| formula | symmetry | system | theory | ab-plane electron-phonon resistivity at 300 K [μΩ-cm] | phonon-limited electrical resistivity ρ$_{c}$ at 300 K [μΩ-cm] | dimensionless electron–phonon coupling λ$_{el}$-ph | electronic mean free path at T = 300 K [nm] | experimental value |
|---|---|---|---|---|---|---|---|---|
| trigonal AuNiSb$_{2}$ | P-3m1 | - | r²SCAN | 11.35 | 18.37 | 0.383 | 9.753 | - |
| trigonal SrZn$_{2}$Ge$_{2}$ | P-3m1 | - | r²SCAN | 26.41 | 68.71 | 0.618 | 5.095 | SrZn2Ge2 (I4/mmm): resistivity 53.6 μΩ cm (single crystal, in the basal plane, 295 K, four-probe) |
| tetragonal CdPtNiZn | I-4m2 | - | r²SCAN | 6.775 | 3.480 | 0.178 | 21.32 | - |
| hexagonal MgAl$_{5}$ | P-62m | - | GGA-PBEsol | 4.508 | 4.059 | 0.519 | 14.19 | - |
| PdCoO$_{2}$ delafossite | - | under an applied pressure of 5 GPa | GGA-PBEsol | 2.558 | 522.3 | 0.049 | 55.42 | PdCoO2 (R-3m) at ambient pressure: resistivity 1070 μΩ cm (single crystal, along c, 300 K); PdCoO2 (delafossite 3R, R-3m): resistivity 3.1 μΩ cm (in the basal plane, 295 K, four-wire transport on focused-ion-beam-patterned crystal) |
| tetragonal La$_{2}$AgAl$_{7}$ | P4mm | - | r²SCAN | 36.95 | 70.43 | 0.227 | 10.48 | - |
| RhPd2In3 | P4/mmm | - | r²SCAN | 15.04 | 13.95 | 0.584 | 10.72 | - |
| tetragonal Ni$_{2}$CuTi | I4/mmm | - | r²SCAN | 13.72 | 7.477 | 0.168 | 11.79 | - |
| trigonal SrZrAu$_{2}$Zn$_{2}$ | P-3m1 | - | r²SCAN | 30.39 | 105.4 | 0.556 | 4.439 | - |
| tetragonal Rh$_{2}$Cu | I4/mmm | fixed Au$_{2}$Cu cell | r²SCAN | 30.06 | 41.00 | 0.710 | 2.683 | - |
| tetragonal PdNiGe | P4/nmm | -0.5% uniaxial deformation along [001] | r²SCAN | 11.16 | 12.10 | 0.120 | 25.17 | - |
| tetragonal Sr$_{4}$MgAg | P4/mmm | fixed Ca$_{4}$MgAg cell | GGA-PBEsol | 26.51 | 34.68 | 0.313 | 6.061 | - |
| rhombohedral Sr$_{2}$OsGa | R3m | - | r²SCAN | 21.43 | 30.82 | 0.254 | 10.63 | - |
| hexagonal Ta$_{3}$AlB$_{8}$ | P6/mmm | - | GGA-PBEsol | 11.99 | 20.06 | 0.513 | 8.636 | - |
| hexagonal Rh$_{3}$Sn | P6$_{3}$/mmc | - | GGA-PBEsol | 40.21 | 18.81 | 0.562 | 4.654 | - |
| MgPt2In | I4/mmm | - | r²SCAN | 6.168 | 2.739 | 0.182 | 32.76 | - |
| rhombohedral Hf$_{2}$PdAl$_{3}$ | R-3m | fixed Hf$_{2}$NiAl$_{3}$ cell | GGA-PBEsol | 40.94 | 23.67 | 0.319 | 5.346 | - |
| tetragonal Zr$_{2}$ZnIn | I4/mmm | - | r²SCAN | 22.22 | 57.84 | 0.465 | 5.079 | - |
| tetragonal Ta$_{3}$VW$_{4}$ | P4/mmm | - | r²SCAN | 7.959 | 10.04 | 0.509 | 9.270 | - |
| TiZn2Si | P4/mmm | - | r²SCAN | 7.156 | 11.56 | 0.175 | 18.05 | - |
| tetragonal BePd$_{2}$ | I4/mmm | - | r²SCAN | 2.979 | 4.846 | 0.171 | 28.54 | - |
| hexagonal HfTiB$_{4}$ | P6/mmm | 2:2 superlattice | GGA-PBEsol | 5.561 | 7.877 | 0.130 | 40.14 | - |
| hexagonal Mo$_{4}$ZnC$_{2}$P | P-6m2 | fixed Nb$_{4}$ZnC$_{2}$P cell | GGA-PBEsol | 53.66 | 341.4 | 0.955 | 1.846 | - |
| ScLiGa2 | R-3m | - | r²SCAN | 30.59 | 26.67 | 0.352 | 7.710 | - |